HfTaNbWSi$_{2}$ (Cm, monoclinic) by PET-OMAD-S (machine-learned potential) => B$_{0}$ 180 GPa
Co-Pd compound CoPd$_{2}$ (C2/m, monoclinic) by PET-OMat-S (machine-learned potential) => B$_{0}$ 161 GPa
rubidium rhodium hydride Rb$_{3}$RhH$_{6}$ (Fm$\bar{3}$m, cubic) by PET-OMat-S+D3(BJ) (machine-learned potential) => B$_{0}$ 26 GPa
La3CeCu2O8 (Amm2) by MACE-MPA-0 (machine-learned potential) => B$_{0}$ 137 GPa
titanium disilicide (P2$_{1}$/m, monoclinic) by PET-OMat-S (machine-learned potential) => B$_{0}$ 129 GPa; vs measured: TiSi2 (Fddd): bulk modulus 148.9 GPa (single crystal, Hill average of Nakamura's measured elastic constants)
Ti6RhCu (I4/mmm) by DFT-PBEsol => B$_{0}$ 142 GPa
MgZn$_{3}$SeTe$_{3}$ (Cm, monoclinic) by DFT-PBEsol => B$_{0}$ 48 GPa
NaLi7 (Im-3m) by DFT-PBEsol => B$_{0}$ 13 GPa
Mn-Co-Ni compound Mn$_{6}$Co$_{5}$Ni (Immm, orthorhombic) by SevenNet-0 (machine-learned potential) => B$_{0}$ 106 GPa
tantalum gallium boride Ta$_{4}$GaB (P4/mcc, tetragonal) by PET-MAD-S 1.6 (machine-learned potential) => B$_{0}$ 149 GPa
magnesium cadmium platinum silicide Mg$_{3}$CdPt$_{6}$Si$_{2}$ (R3m, rhombohedral) by SevenNet-0 (machine-learned potential) => B$_{0}$ 142 GPa
Ta-Ru-Cu compound TaRuCu$_{2}$ (I4/mmm, tetragonal) by DFT-PBEsol => B$_{0}$ 227 GPa
Ta-Ag compound TaAg$_{8}$ (I4/mmm, tetragonal) by PET-OMAD-S (machine-learned potential) => B$_{0}$ 125 GPa
Rh-Ni-Al compound RhNiAl$_{2}$ (Fm$\bar{3}$m, cubic) by DFT-PBEsol => B$_{0}$ 190 GPa
FeCo$_{4}$Pd$_{3}$Pt$_{3}$Cu (Pm, monoclinic) by EAM (force field) => B$_{0}$ 209 GPa
Fe3Co2Pt7Ni2 (P4/mmm) by PET-OMat-S (machine-learned potential) => B$_{0}$ 167 GPa
Pd4Cu5 (I4/mmm) by EAM (force field) => B$_{0}$ 145 GPa
Co-Pd-Ni compound Co$_{2}$PdNi (P$\bar{6}$m2, hexagonal) by EAM (force field) => B$_{0}$ 173 GPa
Sc-Ag-Sn compound Sc$_{6}$Ag$_{5}$Sn (Immm, orthorhombic) by MACE-MPA-0 (machine-learned potential) => B$_{0}$ 68 GPa
Ga2AlP2Sb (Cm) by MACE-MPA-0+D3(BJ) (machine-learned potential) => B$_{0}$ 78 GPa
CaPdBN (P4/nmm, tetragonal) by PET-MAD-S 1.6 (machine-learned potential) => B$_{0}$ 121 GPa
Rh-Ga compound Rh$_{3}$Ga (Pmmn, orthorhombic) by PET-OMat-S (machine-learned potential) => B$_{0}$ 208 GPa
vanadium gallium oxide VGaO$_{3}$ (P6$_{3}$/mmc, hexagonal) by SevenNet-0 (machine-learned potential) (remark: doubtful: the cell is unstable against strain in DFT) => B$_{0}$ 176 GPa
AgInTiS3 (Cmcm) by DFT-PBEsol => B$_{0}$ 61 GPa